## GaInAsSb [R3m]
SevenNet-0 (machine-learned potential) results
remark: without LO-TO splitting
highest zone-center phonon frequency: 194 cm-1

## KCaCO₃F [P6̄m2], lattice parameters set to KSrCO₃F values
HSE results
calculated smallest direct gap: 5.636 eV

## CdZn3Te4 [P-4m2]
GGA-PBEsol results
formation energy: -0.39 eV/atom

## Ba₂TiSnO₆ [Fm3̄m]
GGA-PBEsol results
formation energy: -2.81 eV/atom

## Ni₄B₃ [Pnma], (010) plane strained biaxially by +1.6%
PET-OMAD-S (machine-learned potential) results
volume: 8.2 Å³/atom
expt.: unstrained Ni4B3 (Pnma): volume 8.36 Å³/atom (diffraction)

## Zr2O3Te [Pmm2]
HSE06@PBE results
calculated band gap: 1.11 eV

## Sc3GaO6 [R3]
GGA-PBEsol results
formation energy: -3.19 eV/atom

## Ru2Cu3 [R-3m], -1.5% biaxial strain in the (0001) plane, other dimensions held
GGA-PBEsol results
mean distance to the nearest neighbour: 2.523 Å
shortest distance from Ru to its first shell of neighbours: 2.566 Å
longest distance from Ru to its first shell of neighbours: 2.637 Å

## Ti₃HfCN₃ [Amm2], (100) plane strained biaxially by +0.75%
vdW-DF-C09 results
volume: 10.3 Å³/atom

## Mg₁₄AlSb [P6̄m2], (101̄0) plane strained biaxially by -1.2%
BLYP results
remark: doubtful
energy relative to the unstrained cell: 1.077 meV/atom

## LiNa2SbI6 [P4/m]
SevenNet-l3i5+D3(BJ) (machine-learned potential) results
bulk modulus: 19 GPa

## Ba₂SrTi₃O₉ [Cmmm], under an applied pressure of 5 GPa
GGA-PBEsol results
longest distance from Ti to its first shell of neighbours: 1.979 Å
change in volume: -2.559 %

## rock-salt zirconium nitride [Fm3̄m]
BLYP results
density of states within about 0.2 eV of the Fermi level: 0.362 states/eV per atom
mean Fermi velocity: 9.556 10⁵ m/s

## MoPd2NiGe2 [P-4m2], -1.6% biaxial strain in the (100) plane
r²SCAN results
remark: doubtful: the cells may differ in a second way, such as a distortion that only some of them made, so their differences needn't come from the stated change
density of states within about 0.2 eV of the Fermi level: 0.962 states/eV per atom
energy relative to the unstrained cell: 3.051 meV/atom

## Mo₂SSe₃ [P3m1], shear strain of +1.5% between the [11̄00] and [112̄0] directions
DFT-LDA results
calculated band gap: 0.59 eV

## TaVS₅ [Cmmm]
GGA-PBE results
volume: 32.0 Å³/atom

## Pb4Sn2Bi2O13 [Imm2]
GGA-PBE results
hole mass (harmonic mean over directions): 1.783 m_e

## MgZn [Fd3̄m]
GGA-PBEsol results
volume: 17.1 Å³/atom

## B₂CTe [P3m1]
rev-vdW-DF2 results
volume: 12.7 Å³/atom

## La₂ScAlO₆ [P4/mmm]
r2SCANh results
calculated band gap: 4.21 eV

## TaNbRu₂ [P4/mmm], (001) plane strained biaxially by -1.6%
optB88-vdW results
remark: doubtful
energy relative to the unstrained cell: 7.347 meV/atom

## GeSi₂N₄ [Pm], (010) plane strained biaxially by -2.25%
GGA-PBE results
remark: doubtful
energy relative to the unstrained cell: 17.76 meV/atom

## Ga₃P₂Sb [P3m1]
revPBE+D3(BJ) results
bulk modulus: 69 GPa

## GaP (gallium phosphide) [R3̄m]
PBE+D3 results
bulk modulus: 77 GPa
expt.: GaP (F-43m): bulk modulus 89.3 GPa

## NiSe (nickel selenide), 2D sheet
r²SCAN results
work function: 4.75 eV

## Ta2O5 [Cmmm], +2% uniaxial strain along [010]
GGA-PBE results
volume: 14.3 Å³/atom
expt.: unstrained Ta2O5 (Pmmm): volume 12.73 Å³/atom (diffraction)

## NiCu [C2/m], +2.4% shear strain between [001] and [010]
GGA-PBE results
calculated band gap: 0.00 eV

## PdAu [Imma]
GGA-PBEsol results
remark: doubtful
density of states within about 0.4 eV of the Fermi level: 0.679 states/eV per atom

## HfZrS₄ [P3̄m1]
PET-OMat-S+D3(BJ) (machine-learned potential) results
bulk modulus: 42 GPa

## Fe₂P (diiron phosphide) [P4/nmm]
GGA-PBEsol results
density of states within about 0.2 eV of the Fermi level: 0.984 states/eV per atom
spin polarisation near the Fermi level: -57.50 %
largest spin moment on one atom: 1.724 μB
expt.: Fe2P (P-62m): ordered moment 2.2 μB (for Fe, the largest, at the site with five P neighbours, by neutron diffraction)

## AlGa₃Sb₄ [P4̄3m], (110) plane strained biaxially by -2.4%
GGA-PBE results
energy relative to the unstrained cell: 11.37 meV/atom
mean in-plane stress, positive in tension: -2.534 GPa

## ScLaLuAlO₆ [R3], lattice parameters set to ScLaBiAlO₆ values
GGA-PBE results
hole mass (harmonic mean over directions): 1.077 m_e